SrPrCoO4 (I4mm) by r²SCAN → density 6.67 g/cm³, energy above competing phases -25 meV/atom
GeS4Zn2 (I-4, No. 82), temperature: 300 by r²SCAN → lattice thermal conductivity along c at 300 K by the Boltzmann equation in r2SCAN 10.23 W/(m K)
AlInS2Se (Cmc21, No. 36) by HSE06 → theoretical least direct gap 2.93 eV, density 3.70 g/cm³, energy above competing phases 38 meV/atom
Cd2BeTe3 (Cmc21) by r²SCAN → bulk modulus 46 GPa
BaLaMgRuO6 (F-43m) by r²SCAN → largest atomic moment 1.52 μB, magnetisation 0.00 T, lead of parallel spins over the best other order -47 meV per magnetic atom
La3ZnO (Cmcm), (010) surface by r²SCAN → work function 2.86 eV
Ga2SnTe (I-42d) by strained cells' levels (r²SCAN, without spin-orbit coupling) → electrons' deformation potential 7.1 eV
Pt6Si5 (P21/m), (102) surface by r²SCAN → surface energy 1.65 J/m2
CsLiZnS2 (I-4m2) by DD-r²SCANH with spin-orbit coupling → excess of the least direct gap over the band gap by DD-r2SCANH 0.00 eV
FeSb3 (iron triantimonide) (Im-3, No. 204) by r²SCAN → density 7.18 g/cm³, cohesive energy 3.03 eV/atom, states at Fermi level 0.16 per eV per atom
SbSe3Te (P21/m, No. 11) by HSE06, intrinsic part, bands filled at 300 K → spin Hall conductivity in HSE06 -8 ħ/e S/cm, spin Hall conductivity in HSE06 with the spin along its own flow 133 ħ/e S/cm
LaPtSi2 (Cmcm), (001) surface by r²SCAN → work function 3.82 eV
rock-salt magnesium selenide by r²SCAN+rVV10 → bulk modulus 68 GPa; vs experimental value: bulk modulus 62.8 GPa (powder, energy-dispersive X-ray diffraction under pressure)
C2NY6 (C2/m, No. 12) by r²SCAN → root-mean-square Fermi velocity 3.31 10⁵ m/s, plasma frequency along a 2.26 eV, plasma frequency along b 3.08 eV, plasma frequency along c 2.12 eV
MgSe2O5 (magnesium diselenite) (Pbcn, No. 60) by DD-r²SCANH with spin-orbit coupling → theoretical band gap 5.63 eV
MnPTa (Pnma, No. 62) by r²SCAN → shear modulus 126 GPa, Young's modulus 312 GPa
double perovskite Ba2MgWO6 (Fm-3m) by r²SCAN0 → volume 13.1 Å³/atom; vs experimental value: volume 13.35 Å³/atom (diffraction)
CsK2SnTe3 (P21/c, No. 14) by r²SCAN+rVV10 → lattice thermal conductivity along a at 300 K by the Boltzmann equation in r2SCAN 0.20 W/(m K), lattice thermal conductivity along b at 300 K by the Boltzmann equation in r2SCAN 0.22 W/(m K), lattice thermal conductivity along c at 300 K by the Boltzmann equation in r2SCAN 0.22 W/(m K), free path beyond which half of the heat is carried at 300 K by the Boltzmann equation in r2SCAN 6.3 nm, mean lattice thermal conductivity with one isotope of each element at 300 K by the Boltzmann equation in r2SCAN 0.22 W/(m K), share of the heat-carrying phonons' scattering that is by four-phonon collisions at 300 K by the Boltzmann equation in r2SCAN 23.0 %
Ca2NiO4 (I4/mmm, No. 139) by r²SCAN → shear modulus 73 GPa, Young's modulus 186 GPa
chalcopyrite copper aluminum ditelluride, temperature: 600, carriers: electrons, doping: 19 by AMSET, without screening, in r²SCAN with spin-orbit coupling → mobility of electrons at 600 K by AMSET 80 cm²/(V s), Seebeck coefficient with 10¹⁹ electrons per cm³ at 600 K by AMSET -425 μV/K, peak power factor with electrons at 600 K by AMSET 48.5 μW/(cm K²)
BLa2Rh6 (Fm-3m, No. 225) by r²SCAN → volume 16.2 Å³/atom
Ga2GeO5 (P-1, No. 2), (010) surface plane by r²SCAN+rVV10 → surface energy 1.12 J/m2
Hf5Sn3 (P63/mcm) by r²SCAN+rVV10 → width of the hyperbolic range of photon energy 0.00 eV, chroma C* 5, lightness L* 78, redness a* -1, yellowness b* 5, least plasma energy over polarisations 2.22 eV
CoTcZr2 (Fm-3m, No. 225) by r²SCAN, Reuss's bound at 300 K → Reuss bulk modulus at 300 K by r2SCAN 153.5 GPa